First-principles data

Crystal	Symmetry	Case	Method	Remark	Result	expt.
monoclinic BeMgS$_6$Zn$_4$	Cm	-	PBEsol	-	hole mass (harmonic mean over directions) 0.541 m_e	-
C7H6N4S3	P-1	-	GW (G₀W₀@PBEsol)	-	computed band gap 3.8 eV	-
tetragonal K$_3$Li$_2$Nb$_5$O$_{15}$	P4/mbm	-	HSE06	-	computed band gap 3.1 eV	K3Li2Nb5O15 (P4bm): band gap = 3.2 eV (298 K)
hexagonal C$_9$Mg$_9$SeTe$_2$	P$\bar{6}$2m	-	HSE06	-	computed smallest direct gap 0.631 eV	-
tetragonal Al$_2$CoIr$_2$MnZr$_2$	P$\bar{4}$m2	-	PBEsol+DMFT	-	computed band gap 0.0 eV	-
monoclinic Mg$_4$Pd$_2$Y$_3$	C2/m	-	r2SCAN	-	density 4.464 g/cm³; mean distance to the nearest neighbour 2.860 Å; lattice constant a 14.28 Å; lattice constant b 3.873 Å; lattice constant c 9.754 Å; β of the conventional cell 127.3 °	-
orthorhombic Au$_2$BiSn	Pmmn	-	rMS-RPBEl	doubtful: it includes the strain energy of another functional's geometry	formation energy -0.2 eV/atom	-
trigonal CuF$_6$GaRb	P312	-	r2SCAN	-	magnetic moment 0.1 μB/atom	-
orthorhombic AgCo$_2$Cu$_4$Ti	Pmm2	-	PBEsol	-	density of states within about 0.2 eV of the Fermi level 0.662 states/eV per atom; spin polarisation near the Fermi level -39.36 %; largest spin moment on one atom 1.154 μB	-
monoclinic AgAsLi$_2$S$_3$Se	Cm	-	r2SCAN	-	volume 22 Å³/atom	-
MnSe	P63/mmc	spins up-up-down-down	HSE06	-	magnetic moment 0.0 μB/atom	-
PbCd2SeTe2	P3m1	at 2 GPa	TPSSh	-	computed smallest direct gap 1.192 eV	-
tetragonal AgH$_4$NS$_4$W	I$\bar{4}$	-	rev-vdW-DF2	doubtful	hole mass (harmonic mean over directions) 1.504 m_e	-
orthorhombic Cu$_2$Ta	Immm	-	RPA@r2SCAN	-	formation energy 0.2 eV/atom	-
monoclinic Ag$_2$Mo$_5$	C2/m	-	r2SCAN	-	density of states within about 0.2 eV of the Fermi level 0.672 states/eV per atom	-
RuTi2O6	P312	-0.75% biaxial strain in the (0001) plane	PBEsol+DMFT	-	largest lasting moment of a d shell in the paramagnet 1.561 μB; largest instantaneous moment of a d shell 2.003 μB	-
Ba2SrIrSe6	Fm-3m	-	r2SCAN	-	density 5.697 g/cm³; mean distance to the nearest neighbour 2.755 Å; lattice constant a 10.62 Å; mean distance from the Se site to its first shell of neighbours 2.452 Å	-
monoclinic C$_6$H$_4$BBrO$_2$	C2/c	-2.25% (001) biaxial strain, out-of-plane dimension fixed	r2SCAN	doubtful	hole mass (harmonic mean over directions) 3.002 m_e	-
hexagonal CuGe$_2$Mg$_4$Pd	P$\bar{6}$m2	under uniaxial strain of -1% in the [1$\bar{1}$00] direction	PBEsol	-	density of states within about 0.2 eV of the Fermi level 0.357 states/eV per atom; energy relative to the unstrained cell 0.291 meV/atom; uniaxial stress, positive in tension -0.629 GPa	-
NbP2	C2/m	-1% biaxial strain in the (010) plane	PET-MAD-S 1.6 (machine-learned potential)	-	volume 16 Å³/atom	-
cubic AsMgZr$_3$	Pm$\bar{3}$m	-	MACE-MPA-0 (machine-learned potential)	without LO-TO splitting	highest zone-center phonon 360 cm-1	-
orthorhombic CdFeTl$_5$	Ama2	-	PBEsol	-	magnetic moment 0.4 μB/atom	-
CuGaSe2	P42/m	-	PBEsol	-	computed smallest direct gap 2.102 eV	CuGaSe2 (chalcopyrite, I-42d): band gap = 1.64 eV (direct)
Mo4S6TeSe	Pm	-	GFN1-xTB (tight binding)	doubtful: it relaxed to a cell whose proportions differ from the given one's by over 8%	electron effective mass 0.84 m_e	-
tetragonal ordered Ba$_{0.25}$Ca$_{0.75}$S	P4/mmm	-	PBEsol	-	volume 25 Å³/atom	-
TiMn2Fe5	I4/mmm	at 10 GPa	PBEsol+DMFT	-	largest lasting moment of a d shell in the paramagnet 0.608 μB; largest instantaneous moment of a d shell 2.029 μB; mass enhancement of the quasiparticles 1.787	-
CdGeO3	R-3c	at 10 GPa	LDA	-	volume 10 Å³/atom	CdGeO3 (C2/c) at ambient pressure: volume = 12.98 Å³/atom (diffraction)
cubic NiPV$_6$	Pm$\bar{3}$	-	PET-OMat-S (machine-learned potential)	-	volume 13 Å³/atom	-
monoclinic GeLa$_6$S$_2$Te$_3$	C2/m	-	r2SCAN	-	lattice constant a 7.571 Å; lattice constant b 13.11 Å; lattice constant c 7.854 Å; density 6.087 g/cm³; mean distance to the nearest neighbour 3.066 Å; β of the conventional cell 108.7 °	-
Ba2CdSe2F2	P-4m2	-	HSE06	-	lattice constant a 4.277 Å; lattice constant c 9.635 Å; density 5.493 g/cm³; mean distance to the nearest neighbour 2.666 Å; shortest distance from Ba to its first shell of neighbours 2.639 Å; longest distance from Ba to its first shell of neighbours 2.639 Å	-
AlCZr$_2$ MAX phase	-	-	WC	-	density of states within about 0.2 eV of the Fermi level 0.347 states/eV per atom	-
tetragonal GeRu$_8$	I4/mmm	-	PBEsol	-	volume 14 Å³/atom	-